Computed values

rhombohedral InAl₃As₂Sb₂ (space group R3m), (0001) biaxial strain, ε = +1.5% by r²SCAN -> cell volume per atom 28.1 Å³/atom
Ir2CuNi (space group I-4m2) by HSE -> calculated electronic band gap 0.00 eV
AuSn (space group I4/mmm) by r²SCAN -> N(E) within ~0.4 eV of EF 0.445 states/eV per atom
cubic Cr₂Pt (space group Fd3̄m) by r²SCAN -> cell volume per atom 12.5 Å³/atom
monoclinic Cs₂TeBr₃Cl₃ (space group Cm) by r²SCAN -> hole effective mass (harmonic mean over directions) 1.600 mₑ
RuCuAl4 (space group R-3m) by r2SCAN+rVV10 -> calculated electronic band gap 0.00 eV
tetragonal Hf₄Cr (space group I4/m) by r²SCAN -> cell volume per atom 20.0 Å³/atom
TaPt (space group P4/mmm) by r²SCAN -> ab-plane ρ × λ 8.429 10⁻¹⁶ Ω m², c-axis resistivity–mean free path product 9.916 10⁻¹⁶ Ω m²
monoclinic KRbLi₂Cd₂O₄ (space group Cm) by r2SCAN-L -> hole effective mass (harmonic mean over directions) 1.114 mₑ
cubic SrSiO₃ (space group Pm3̄m), under uniaxial strain of +3% in the [110] direction, other dimensions fixed by HSE -> calculated electronic band gap 4.12 eV
In2S2Te (space group Cc) by GGA-PBEsol -> hole effective mass (harmonic mean over directions) 0.439 mₑ, modulus of rigidity (Hill average) 11.14 GPa, aggregate Young's modulus Y (VRH) 28.19 GPa, largest normal-mode wavenumber at the simulation cell's Brillouin-zone center 334.9 cm-1, Poisson's ratio (Voigt–Reuss–Hill average) 0.265, polycrystalline longitudinal elastic wave velocity vl 2.716 km/s
Y5Co4Cu (space group P4/mmm), on the lattice of Sc5Co4Cu by r²SCAN (remark: without LO-TO splitting) -> top zone-centre optical mode 253 cm-1
TaFeIr2 (space group I-4m2) by GGA-PBEsol (remark: not the ground state) -> elastic stiffness constant C12 252.0 GPa, elastic stiffness constant C13 190.4 GPa, elastic stiffness constant C33 401.7 GPa, elastic stiffness constant C44 198.7 GPa, largest on-site spin moment 0.804 μB, Poisson's ratio (Voigt–Reuss–Hill average) 0.261
tetragonal HfZrAg₂Cu₂Al₂ (space group P4̄m2), using the HfZrPd₂Cu₂Al₂ cell parameters by TM -> N(E) within ~0.2 eV of EF 0.334 states/eV per atom
orthorhombic InGaPSb (space group Pmm2), (100) biaxial strain, ε = +2% by WC -> E(ε) − E(0) 8.062 meV atom⁻¹, ⟨σ∥⟩ (tension positive) 2.313 GPa
zinc-blende CdS (space group F-43m) by r²SCAN -> cell volume per atom 25.5 Å³/atom; vs measured: volume 24.81 Å³/atom (diffraction)
2H-SiC, (112̄0) biaxial strain, ε = +1.6% by r2SCAN-L -> calculated electronic band gap 2.46 eV; vs measured: unstrained SiC (2H, P63mc): band gap 3.2 eV
Mg6ZnO7 (space group R-3m), at 2 GPa by r²SCAN -> cell volume per atom 9.2 Å³/atom
triclinic Zn₂SnSiSb₃P (space group P1) by PET-MAD-S 1.6 (machine-learned potential) -> transverse acoustic velocity vT in polycrystalline form 2.439 km/s, Debye temperature from elastic wave velocities 269.1 K
trigonal Cd₃Zn₃S₂Se₄ (space group P3m1), ε_[11̄00] = +1.6%, uniaxial by Stillinger-Weber (force field) (remark: without LO-TO splitting) -> top zone-centre optical mode 417 cm-1
trigonal BeZn₂Te₃ (space group P3m1) by HSE -> cell volume per atom 26.8 Å³/atom
TiNbWAg (space group Pmmm) by GGA-PBEsol -> bulk modulus B 190 GPa
Pt6AuSb (space group Fm-3m) by SG4 -> calculated electronic band gap 0.00 eV
trigonal In₂B₆N₅P₃ (space group P3m1) by GGA-PBEsol -> lowest zone-center optical phonon frequency (negative if imaginary) 35.01 cm-1
CaZnAl6 (space group P4/mmm) by MACE-MPA-0 (machine-learned potential) -> lowest zone-center optical phonon frequency (negative if imaginary) 71.33 cm-1
wolframite-type InVO4 (space group P2/c) by HSE -> calculated electronic band gap 3.04 eV
tetragonal AgBSnO₄ (space group I4̄) by GW (G0W0 from PBEsol) -> calculated electronic band gap 2.43 eV
rock-salt ZnO, ε_[001] = +0.5%, uniaxial by DFT-LDA -> E(ε) − E(0) 0.113 meV atom⁻¹, uniaxial stress (+ tensile, − compressive) 0.771 GPa
Li2CdZnAs2 (space group R3m) by DFT-LDA -> cell volume per atom 18.1 Å³/atom
hexagonal K₃Sb by GGA-PBEsol -> unit-cell edge length a 6.020 Å, c-axis lattice parameter 10.69 Å, calculated density 2.367 g/cm^3, average nearest-neighbor distance ⟨dNN⟩ 3.510 Å; vs measured: a = 6.03, c = 10.69 Å (α), density 2.35 g/cm³ (hexagonal, calculated from crystal structure)
tetragonal YIn₃Sc₄Te₄ (space group I4mm) by TM -> cell volume per atom 26.7 Å³/atom
rhombohedral MgCdZn₃S₅ (space group R3m), ε_[11̄00] = -2%, uniaxial by r²SCAN -> cell volume per atom 21.1 Å³/atom